DFT results

| formula | symmetry | system | theory | remark | top zone-centre optical mode [cm^-1] | experiment |
|---|---|---|---|---|---|---|
| Hf1 O1 S1 Ti1 | P3m1 | - | LDA | without LO-TO splitting | 412 | - |
| intermetallic LaZn | Pm-3m | - | LDA | without LO-TO splitting | 125 | - |
| B2 PdIn | - | - | GGA-PBEsol | without LO-TO splitting | 145 | - |
| CdHgSeTe | R3m | at 2 GPa | LDA | without LO-TO splitting | 180 | - |
| intermetallic Ni₃Cu₃Al₂ | R-3m | - | PET-OMat-S (machine-learned potential) | without LO-TO splitting | 314 | - |
| rhombohedral Al₄C₃ | - | -1.5% isotropic strain within the (0001) plane | CHGNet 0.3.0 (machine-learned potential) | without LO-TO splitting | 719 | Al4C3 (R-3m): highest zone-centre phonon 864 cm⁻¹ (the highest of six Raman-active modes, at room temperature, by Raman spectroscopy, on a powder) |
| Li₃P (lithium phosphide) | P6/mmm | - | SevenNet-0 (machine-learned potential) | without LO-TO splitting | 475 | - |
| Si | C2/m | -0.8% isotropic strain within the (001) plane | GFN1-xTB (tight binding) | without LO-TO splitting | 468 | unstrained Si (Fd-3m): highest zone-centre phonon 520.9 cm⁻¹ (Raman) |